How well do first-principles methods describe Na5Cr3F14 (P21/c)?

Volume. Calculations give 12.3 Å³/atom with r²SCAN+U. Measurements give 12.55 Å³/atom (293 K, diffraction).